compound; space group; case; experiment; method; remark; result
double perovskite PtNiLa2O6; -; collinear AFM, moments changing sign from one (001) plane to the next; -; r2SCAN; doubtful; computed direct band gap 1.610 eV
orthorhombic Ag3TeSe4; Cmmm, orthorhombic; ε_[001] = +1%, uniaxial; -; r2SCAN; -; longest Te–X distance (X = first-shell neighbor) 2.811 Å
Zr2Pt2S6TeSe; P1; -; -; LDA; doubtful: it includes the strain energy of another functional's geometry; E_f -1.1 eV per atom
Pd5Cu; Cmmm; +0.75% biaxial strain in the (001) plane; -; MEAM (force field); -; atomic volume 14 A^3/atom
rhombohedral Ni2Se3; R-3, rhombohedral; -; -; LAK; -; computed VBM–CBM gap 0.0 eV
Zr2IrCo; R-3m; on the lattice of Ti2IrCo; -; HSE12s; -; "density of states N(E) averaged over approximately E_F ± 0.4 eV 0.337 states/eV per atom; largest single-site spin moment (m_max) 1.862 μB"
monoclinic Cd4Mg2Se2S3Te; Cm, monoclinic; shear strain of +1.8% between the [100] and [010] directions; -; BLYP; -; computed direct band gap 0.985 eV
monoclinic NpNa5O6; C2/m, monoclinic; biaxially strained by +2.25% in the (100) plane; unstrained NpNa5O6 (C2/m): volume = 13.07 Å³/atom (298 K, diffraction); PBEsol; -; atomic volume 13 A^3/atom
tetragonal V2LuLaO8; I-4m2, tetragonal; biaxially strained by -2.4% in the (100) plane; -; r²SCAN+rVV10; doubtful; directional harmonic mean hole mass ⟨1/m_h*⟩⁻¹ 1.466 mₑ
UBiTe; P4/nmm; +3% biaxial strain in the (001) plane; unstrained UBiTe (P4/nmm): saturation moment per atom = 0.7333 μB (single crystal, along c, 2 K, VSM magnetisation against field); PBEsol; -; net magnetization 0.9 μ_B/atom
C5H4N2O2; P21/m; -3% uniaxial strain along [010]; -; r²SCAN+D3(BJ); doubtful; average electron effective mass 3.04 mₑ
tetragonal Ni3CoGe2; P4mm, tetragonal; (001) plane strained biaxially by +2.4%, remaining dimensions unchanged; -; WC; -; density of states N(E) averaged over approximately E_F ± 0.2 eV 0.754 states/eV per atom
L12 Rh3V; -; biaxially strained by -1.6% in the (001) plane; -; r2SCAN; -; "⟨v_F⟩ 5.133 10⁵ m/s; elastic strain energy 10.62 meV/atom; mean biaxial stress (tension positive) -8.143 GPa"
orthorhombic In2Ni5; Cccm, orthorhombic; biaxially strained by +1.5% in the (001) plane; -; HSE06; -; computed VBM–CBM gap 0.0 eV
monoclinic ordered ZrSe0.5S0.5; P21/m, monoclinic; -; -; PBEsol; -; "density of states N(E) averaged over approximately E_F ± 0.4 eV 0.589 states/eV per atom; energy relative to the ordered Imma structure -19.27 meV/atom"
trigonal In3Au2Co6Pd; P3m1, trigonal; -; -; TASK; -; net magnetization 0.9 μ_B/atom
2H-tantalum(IV) selenide; P63/mmc, hexagonal; ε_[1-100] = +2.4%, uniaxial; unstrained TaSe2 (P63/mmc): band gap = 0 eV (a metal, no gap); HSE06+D3(BJ); -; computed VBM–CBM gap 0.0 eV
tetragonal AgRb2F5; P4/mmm, tetragonal; -; -; PET-OMat-S (machine-learned potential); -; atomic volume 21 A^3/atom
In2Se; Pnnm; -; In2Se (phase not stated): density = 6.17 g/cm³; PBEsol; -; "a-axis length 11.27 Å; cell length b 15.22 Å; cell parameter along the c axis 3.830 Å; mass density 6.239 g/cm^3; avg. NN distance r_NN 2.808 Å; shortest distance between indium and a neighbouring atom 2.771 Å"
Cu7In; Fm-3m; -; -; r2SCAN; -; bulk modulus 142 GPa
trigonal Cu2LuLaO4; P-3m1, trigonal; -; -; SevenNet-l3i5 (machine-learned potential); -; atomic volume 17 A^3/atom
TiWRu2Si4; P2/m; -; -; r2SCAN; -; density of states N(E) averaged over approximately E_F ± 0.2 eV 0.497 states/eV per atom
HfZrTaTe6; Cm; -; -; rVV10; -; wavenumber of the lowest-lying optical phonon at the Brillouin zone centre (negative if imaginary) 46.52 cm⁻¹
cubic Ir4Fe11Mn; Pm-3m, cubic; biaxially strained by +1.6% in the (001) plane; -; OFR2; -; net magnetization 2.2 μ_B/atom
In4GaP4Bi; R3m; -; -; PET-MAD-S 1.6 (machine-learned potential); -; "isotropic shear modulus μ (Hill approximation) 25.50 GPa; Hill-averaged Young's modulus 66.85 GPa; c11 94.38 GPa; c12 41.16 GPa; c13 37.07 GPa; c33 111.2 GPa"
monoclinic Sc4AsTeSeS; P2/m, monoclinic; -; -; BEEF-vdW; -; atomic volume 21 A^3/atom
trigonal Al3B3N3SbP2; P31m, trigonal; biaxially strained by +0.75% in the (0001) plane; -; r2SCAN; -; computed VBM–CBM gap 0.8 eV
cubic AlIr2Sc; Fm-3m, cubic; -; -; optB86b-vdW; -; "density of states N(E) averaged over approximately E_F ± 0.2 eV 0.074 states/eV per atom; isotropic shear modulus μ (Hill approximation) 111.0 GPa; Hill-averaged Young's modulus 282.2 GPa; c11 347.1 GPa; c12 135.8 GPa; c44 114.6 GPa"
rhombohedral Sr2SBr2; R-3m, rhombohedral; -; -; r²SCAN+rVV10; -; average electron effective mass 0.73 mₑ
Ti2SiMoC4; P3m1; -; -; PBEsol; -; atomic volume 12 A^3/atom
rhombohedral Al3GaBAs5; R3m, rhombohedral; R3m configuration, 29% heteroatomic pairs; -; PET-MAD-S 1.6+D3(BJ) (machine-learned potential); -; atomic volume 21 A^3/atom
Mg3Y3PtAuAl; P-6; -; -; WC; doubtful; density of states N(E) averaged over approximately E_F ± 0.2 eV 0.821 states/eV per atom